Simulation summary

r2SCAN run on CaPt2GaSn (space group P4/nmm), (100) surface, 8.5 Å film finished: surface energy = 0.93 J/m²
r2SCAN run on sodium hexafluorogallate (Na3GaF6) (space group R-3), Ge_{Ga} center, on 1 of 4 sublattice sites finished: net spin moment of the cell = 1 μB, largest spin moment on one atom = 0.258 μB
r2SCAN run on Ta7Mo (space group P2/m), neutral Ta_{Mo} center, supercell size: 32 atoms finished: mean outward shift of the defect site's first shell of neighbours = 0.046 Å, largest shift of a host atom = 0.064 Å
optB86b-vdW run on NbRhAs (space group Pnma) (remark: doubtful: it includes the strain energy of another functional's geometry) finished: formation energy = -0.58 eV per atom
PBEsol run on In4AlP2Sb3 (space group Imm2) (remark: without LO-TO splitting) finished: highest zone-center phonon frequency = 338 cm⁻¹
mBEEF run on Hf2Zr3TiFeSe2 (space group Cm) (remark: doubtful: it includes the strain energy of another functional's geometry) finished: energy of mixing from Hf3Zr3FeSe2 and Zr3Ti3FeSe2 in the P31m structure = 16.86 meV/atom
LDA run on CaAu3Sn3(010) surface (space group P2_1/m), t_film = 7.0 Å finished: density of states within about 0.2 eV of the Fermi level = 0.318 states/eV per atom
SCAN+rVV10 run on TiTaB3(001) surface (space group Cmcm), t_film = 10.7 Å (remark: doubtful: it includes the strain energy of another functional's geometry) finished: surface energy = 4.08 J/m²
PBEsol run on Zn2Ga2N2SO (space group Pm) finished: mean distance from O to its 4 nearest neighbours = 2.088 Å, mean distance from S to its 4 nearest neighbours = 2.272 Å
PET-OMat-S (machine-learned potential) run on RuNi3Al4 (space group P4/mmm), Fe substituting for Ni (next to 8 Al and 6 Ni), 1 in 12 finished: substitution energy = 0.58 eV
PBEsol run on W5Mo3 (space group P4/mmm), (110) surface, 4.4 Å film (remark: doubtful) finished: density of states within about 0.2 eV of the Fermi level = 0.851 states/eV per atom
HSE06 run on W2TiMoSi4 (space group Pmm2), Cr substituting for W (site 3 of 4), 1 in 8 finished: density of states within about 0.4 eV of the Fermi level = 0.346 states/eV per atom
r2SCAN run on La3Pd4 (space group P2_1/m), neutral v_{La} center (7-fold site), 28-atom simulation cell, La-rich chemical potentials finished: formation energy = 2.86 eV
HSE06 run on Fe5Co4Pd(110) surface (space group P4/m), t_film = 9.0 Å finished: work function = 3.87 eV
HSE06 run on MgMnF4(010) surface (space group C2/c), t_film = 10.8 Å finished: surface energy = 0.33 J/m²
PBEsol run on Ga2AlAs3 (space group R3), neutral v_{As} center (site 2 of 4), 48 atoms per supercell, pure elements as reference finished: formation energy = 3.42 eV
r2SCAN run on Rb2NaMgF6 (space group Fm-3m), Li_{Mg} center, on 1 of 4 sublattice sites finished: lattice constant a = 8.420 Å, mean distance from the doped site to its 6 nearest neighbours = 1.973 Å, change in volume per atom = -0.512 %
HSE12 run on LiO (space group P-6m2), (11-20) surface, 9.3 Å film finished: calculated smallest direct gap = 4.398 eV [experiment: bulk LiO (P63/mmc): optical gap = 3.0 eV (powder, 295 K, UV/Vis diffuse reflectance)]
HSE06 run on ScRhCuAl(110) surface (space group F-43m), t_film = 8.7 Å finished: work function = 3.94 eV
HSE06 run on CuGaOS (space group P21/c), (001) surface, 5.9 Å film finished: calculated smallest direct gap = 3.385 eV
r²SCAN+SOC run on HfPdCu(110) surface (space group I4mm), t_film = 14.3 Å finished: work function = 4.42 eV
r2SCAN run on La4Zn3Ga (space group R-3m), (11-20) surface, 7.8 Å film (remark: doubtful: the cell's symmetry or starting geometry may have kept it from a lower structure) finished: distance between the film's outermost nuclei = 5.235 Å
r²SCAN+SOC run on LaPdCuSn2 (space group P2_1/m) finished: calculated band gap = 0.00 eV
HSE06 run on MgLa2Ni3Sb4 (space group P-4m2) finished: density of states within about 0.4 eV of the Fermi level = 0.269 states/eV per atom
PBEsol run on double perovskite Ca2FeReO6(010) surface, t_film = 8.3 Å (remark: doubtful) finished: work function = 4.06 eV
r2SCAN run on scandium tantalate (ScTaO4) (space group P2_1), N_{O} center (site 4 of 4), N doping level: 6.25% finished: net spin moment of the cell = 0.999 μB, largest spin moment on one atom = 0.520 μB
PET-MAD-S 1.6 (machine-learned potential) run on In3GaN4 (space group R-3m), (11-20) surface, 4.8 Å film finished: surface energy = 1.86 J/m²
PBEsol run on chalcopyrite CuBSe2, Al_{Cu} center, on 1 of 10 sublattice sites (remark: doubtful: the moment doesn't fit the electron count, so bands are partly filled on this k-mesh) finished: net spin moment of the cell = 0.512 μB, largest spin moment on one atom = 0.068 μB
HSE06 run on dibarium nitride (Ba2N) (space group R-3m), (10-11) surface, t_film = 6.7 Å (remark: doubtful: it includes the strain energy of another functional's geometry) finished: surface energy = 0.23 J/m²
PET-OMat-S (machine-learned potential) run on Sn3Ge13 (space group Cm), neutral v_{Ge} center (site 4 of 9), 32-atom simulation cell, Sn-rich chemical potentials finished: formation energy = 2.13 eV
PBEsol run on Sc3InN2 (space group P6_3/mmc), P_{N} center, P doping level: 25% finished: density of states within about 0.4 eV of the Fermi level = 0.376 states/eV per atom
PET-MAD-S 1.6 (machine-learned potential) run on Pb3Sn2Se4Te (space group Cm), neutral Pb_{Sn} center (next to 6 Se), 30 atoms per supercell, pure elements as reference finished: formation energy = -0.56 eV